tetragonal CrHf4N4 in I4/m, No. 87 by mBEEF -> density of states within about 0.4 eV of the Fermi level 0.336 states/eV per atom, spin polarisation near the Fermi level -8.73 %, largest spin moment on one atom 2.438 μB
Ti3Mo2Co in P4/mmm, (110) surface, 8.7 Å film by r2SCAN (remark: doubtful) -> magnetic moment 0.1 μB/atom
triclinic AlAs2Ga3Sb2 in P1, No. 1, v_Ga (q = 0) center (site 1 of 3), 32-atom host supercell, chemical potentials taken from the elemental phases by PET-OMat-S (machine-learned potential) -> formation energy 2.5 eV
(110)-oriented tetragonal NbNi2Zn3 surface in P4/mmm, No. 123, film thickness 8.1 Å by r2SCAN-L (remark: doubtful: it includes the strain energy of another functional's geometry) -> surface energy 1.6 J/m2
rhombohedral PtS4Se3Y8 in R-3m, No. 166, B_i (q = 0) center, 32-atom host supercell, chemical potentials taken from the elemental phases by r2SCAN -> formation energy 2.6 eV
Ca5Mg in P-6m2, (11-20) surface, 7.6 Å film by MEAM (force field) -> surface energy 0.5 J/m2
(11-20)-oriented hexagonal C2GaSnZr4 surface in P-6m2, No. 187, film thickness 5.0 Å by HSE06 -> calculated band gap 0.0 eV
Nb4AgAu11 in Amm2, middle pair by r2SCAN -> shortest distance between the two Ag atoms 4.105 Å
orthorhombic Au6Bi3SbSn2 in Amm2, No. 38 by PBEsol -> bulk modulus 85 GPa
monoclinic ordered Sn0.25Ge0.75O2 in C2, No. 5, B_Ge center (site 2 of 2), sublattice concentration 1/6 by r2SCAN -> substitution energy 0.6 eV
cubic BCa2Rh6 in Fm-3m, No. 225, Rh_Ca (q = 0) center, 36 atoms/cell by r2SCAN -> mean outward shift of the defect site's first shell of neighbours -0.133 Å, largest shift of a host atom 0.136 Å
orthorhombic AgNO3 in P21212, No. 18 by HSE06 -> volume 14 Å³/atom [experimental value: AgNO3 (Pbca): volume = 12.97 Å³/atom (diffraction)]
monoclinic MoSb3W in Cm, No. 8 by r2SCAN -> volume 21 Å³/atom
orthorhombic Fe2Ni5Pt in Cmmm, No. 65 by PBEsol -> formation energy -0.1 eV/atom
orthorhombic Al2B4N3P3 in C222, No. 21, v_N (q = 0) center (next to 2 B), 48 atoms/cell by HSEsol (remark: doubtful: the moment doesn't fit the electron count, so bands are partly filled on this k-mesh) -> calculated widest gap near the Fermi level 1.050 eV, calculated gap between filled and empty levels 0.000 eV, net spin moment of the cell 0.745 μB, largest spin moment on one atom 0.111 μB
Cu4CoSi2S7 in C2 by HSE06 (remark: not the ground state) -> magnetic moment 0.2 μB/atom